Computed values

With revTPSS, we obtain for ordered CdS0.25Se0.75 [Pm] ((001)-plane biaxial strain: +0.8%) a cell volume per atom of 28 Å³/atom. Calculations on Au4Cd2La5Y [I4mm] with DFT (PBEsol) yield a cell volume per atom of 26 Å³/atom. Calculations on PbGe7 [Pmm2] with DFT (PBEsol) yield a cell volume per atom of 25 Å³/atom. With optB88-vdW, we obtain for Sr4TeSI2 [P2/m] a cell volume per atom of 36 Å³/atom. With PBEsol+D3, we obtain for Ba2MgF6 [I4/mmm] (-0.75% biaxial strain in the (001) plane) a cell volume per atom of 14 Å³/atom. Calculations on Br5ClRb2Zr [I4mm] with DFT (r2SCAN) yield a cell volume per atom of 34 Å³/atom. With hybrid DFT (HSE06), we obtain for NOP [I2_12_12_1] a cell volume per atom of 13 Å³/atom. With hybrid DFT (HSE06), we obtain for GeSi6C [R3m] a cell volume per atom of 18 Å³/atom. Calculations on PRu2Zn [P4/mmm] with vdW-DF2 yield a cell volume per atom of 14 Å³/atom. With DFT (PBEsol), we obtain for ordered TiCuSiAs0.5P0.5 [P4mm] a cell volume per atom of 14 Å³/atom. Calculations on TaAgPtZn [I-4m2] with DFT (PBEsol) yield a cell volume per atom of 16 Å³/atom. Calculations on OS3Zn4 [P-43m] with SevenNet-0 (machine-learned potential) yield a cell volume per atom of 18 Å³/atom. Calculations on Ti2ZnN [P63/mmc] (-2.4% uniaxial strain along [1-100]) with DFT (PBEsol) yield a cell volume per atom of 13 Å³/atom. In experiments on unstrained CrB2 (P6/mmm), the volume is 7.82 Å³/atom (diffraction). With DFT (r2SCAN), we obtain for AlB2-type CrB2 [P6/mmm] (+2.25% biaxial strain in the (11-20) plane) a cell volume per atom of 8 Å³/atom. Calculations on ordered Cs1.5Rb0.5CuP [Pm] with SevenNet-l3i5 (machine-learned potential) (remark: doubtful: it relaxed to a cell whose proportions differ from the given one's by over 8%) yield a cell volume per atom of 33 Å³/atom. Calculations on ordered PdSe0.75S1.25 [P3m1] with HSE06+D3(BJ) yield a cell volume per atom of 17 Å³/atom. With DFT (r2SCAN), we obtain for NNi2Si2Sr [I4/mmm] a cell volume per atom of 14 Å³/atom. With MACE-MPA-0 (machine-learned potential), we obtain for N3Ti4 [Cmmm] ([010] axis strained uniaxially by -0.75%) a cell volume per atom of 11 Å³/atom. With DFT (r2SCAN), we obtain for BeNaAgSiSe4 [I-4] (-0.8% uniaxial strain along [110]) a cell volume per atom of 23 Å³/atom. Calculations on Sc3Ir2In [P4/mmm] with hybrid DFT (HSE06) yield a cell volume per atom of 19 Å³/atom. With PET-MAD-S 1.6 (machine-learned potential), we obtain for AsRhTe [P2_13] a cell volume per atom of 20 Å³/atom. With hybrid DFT (HSE06), we obtain for H6Na3V [R-3] a cell volume per atom of 12 Å³/atom. With DFT (r2SCAN), we obtain for La3O2Pb [Fmmm] a cell volume per atom of 24 Å³/atom. Calculations on AgCoCu3 [R3m] with hybrid DFT (HSE06) yield a cell volume per atom of 14 Å³/atom. Calculations on Ag2SeSnTe2 [Cmc2_1] with DFT (r2SCAN) yield a cell volume per atom of 32 Å³/atom. Calculations on ordered LiGaS0.5Te1.5 [C2] with DFT (r2SCAN) yield a cell volume per atom of 27 Å³/atom. With HISS+SOC, we obtain for ordered Sn0.25Ge0.125Si0.625 [P3m1] ((0001)-plane biaxial strain: -0.8%) a cell volume per atom of 23 Å³/atom. Calculations on AuIn2Ti [P4/mmm] with SevenNet-0 (machine-learned potential) yield a cell volume per atom of 20 Å³/atom. Calculations on AuLiO2Te2Y2 [P-4m2] ([100] axis strained uniaxially by +1.6%) with hybrid DFT (HSE06) yield a cell volume per atom of 20 Å³/atom. Calculations on Cu4HfY [P4/mmm] with r²SCAN+SOC yield a cell volume per atom of 16 Å³/atom. With r²SCAN+D3(BJ), we obtain for SrCaHf2N4 [P4mm] (+0.8% biaxial strain in the (001) plane) a cell volume per atom of 16 Å³/atom. With PET-OMat-S (machine-learned potential), we obtain for Cu2MgPt [P4/mmm] a cell volume per atom of 14 Å³/atom.